DFT results

| formula | symmetry | system | observed | functional | remark | result |
|---|---|---|---|---|---|---|
| Hf₂CN | No. 123 | +3% biaxial strain in the (100) plane | - | PET-MAD-S 1.6 (machine-learned potential) | - | energy relative to the unstrained structure 30.94 meV/atom; average in-plane normal stress (+ tensile, − compressive) 13.22 GPa |
| Cr₃Hf₂ZrN₆ | No. 38 | - | - | DFT-PBE | - | electronic density of states near the Fermi level (within about 0.4 eV) 0.321 states/eV per atom; spin polarization ratio near the Fermi energy 3.63 %; maximum local spin moment 2.188 μ_B |
| MgCdS₂ | No. 156 | - | - | PET-OMat-S (machine-learned potential) | - | mean atomic volume 24.6 Å³/atom |
| MnCoNi₂ | No. 47 | - | - | MEAM (force field) | not the ground state | mean atomic volume 11.3 Å³/atom |
| cubic diamond (carbon) | - | +3% biaxial strain in the (110) plane | unstrained C (diamond, Fd-3m): highest zone-centre phonon = 1332 cm⁻¹ (single crystal, Raman) | DFT-PBE | without LO-TO splitting | highest phonon wavenumber at q = 0 (without LO–TO splitting) 1272 1/cm |
| Cr₂MnP₃ | No. 164 | on the lattice of Cr2MnAs3 | - | DFT-PBEsol | - | average distance from each atom to its closest neighbor 2.477 Å; mean bond length between the P site and its 6 nearest neighbours 2.482 Å |
| W₂F₅ | No. 15 | - | - | DFT-PBEsol | doubtful: it includes the strain energy of another functional's geometry | enthalpy of formation -1.38 eV atom⁻¹ |
| Ni₃Cu₃Sn₂ | No. 166 | at 5 GPa | - | DFT-PBEsol | - | electronic density of states near the Fermi level (within about 0.2 eV) 0.421 states/eV per atom |
| SnGe | No. 24 | -0.8% biaxial strain in the (001) plane | - | DFT-PBEsol | - | maximum first-shell bond length around tin 2.779 Å; perpendicular strain ε_⊥ along the (001) normal 0.748 % |
| ScVAlAs | No. 6 | +2.25% shear strain between [100] and [010] | - | DFT-PBEsol | - | average distance from each atom to its closest neighbor 2.550 Å; minimum first-shell coordination distance d_min of V 2.609 Å; maximum first-shell bond length around vanadium 2.907 Å |
| AlVO2Se2 | P-6m2 | at 6 GPa | - | PBE+D3(BJ) | doubtful | spin polarization ratio near the Fermi energy -27.45 % |
| MgCdZn₂O₄ | No. 156 | +0.75% biaxial strain in the (0001) plane | - | DFT-PBEsol | - | mean atomic volume 13.0 Å³/atom |
| SrHgCl₃ | No. 161 | - | - | PET-MAD-S 1.6 (machine-learned potential) | - | elastic stiffness c11 30.91 GPa; elastic stiffness c12 39.61 GPa; elastic stiffness c13 29.27 GPa; elastic stiffness c33 34.86 GPa; elastic stiffness c44 7.15 GPa |
| orthorhombic silver sulphate | No. 70 | - | volume = 13.40 Å³/atom (diffraction) | DFT-PBEsol | - | mean atomic volume 13.5 Å³/atom |
| ScNi₆Bi₂ | No. 156 | - | - | DFT-PBE | - | enthalpy of formation -0.09 eV atom⁻¹ |
| Sr4IBr7 | Cm | - | - | PET-OMAD-S (machine-learned potential) | without LO-TO splitting | highest phonon wavenumber at q = 0 (without LO–TO splitting) 154 1/cm |
| AgCuPt | No. 156 | - | - | PET-OMat-S (machine-learned potential) | - | arithmetic mean of the Voigt and Reuss shear moduli 53.41 GPa; E_VRH 143.3 GPa; elastic stiffness c11 254.4 GPa; elastic stiffness c12 114.6 GPa; elastic stiffness c13 97.05 GPa; elastic stiffness c33 234.1 GPa |
| Ag₃Bi₂SbSe₆ | No. 164 | - | - | DFT-PBE | - | mean atomic volume 24.9 Å³/atom |
| diamond-cubic germanium | No. 227 | - | Knoop hardness = 7.85 GPa (diamond, 298 K), longitudinal speed of sound = 5400 m/s, transverse speed of sound = 3.2 km/s (cubic), Debye temperature = 360 K (approximate value) | GFN1-xTB (tight binding) | - | Vickers hardness H_V from an empirical formula 5.024 GPa; aggregate compressional wave velocity V_P 4.796 km/s; transverse elastic wave velocity in the polycrystal 2.593 km/s; Debye temperature from elastic constants 297.2 K |
| fcc Ir | Fm-3m | - | bulk modulus = 355 GPa | GFN1-xTB (tight binding) | - | compression modulus 211 GPa |
| HfZrCN | No. 10 | P2/m order with 67% unlike pairs | - | TPSS | - | electronic density of states near the Fermi level (within about 0.4 eV) 0.236 states/eV per atom |
| HfTiN₂ | No. 123 | - | - | DFT-PBE | - | electronic density of states near the Fermi level (within about 0.2 eV) 0.424 states/eV per atom; ⟨v_F⟩ 7.130 10⁵ m/s |
| HfNb2Mo3N6 | P-6m2 | P-6m2 order with 33% unlike pairs | - | DFT-PBEsol | - | density 9.923 g/cm^3; average distance from each atom to its closest neighbor 2.161 Å |
| Y₃Sc₂AlN₆ | No. 156 | +2.4% uniaxial strain along [11-20], other dimensions held | - | PET-OMat-S (machine-learned potential) | - | energy relative to the unstrained structure 6.892 meV/atom; applied uniaxial stress (σ > 0 for tension) 7.144 GPa |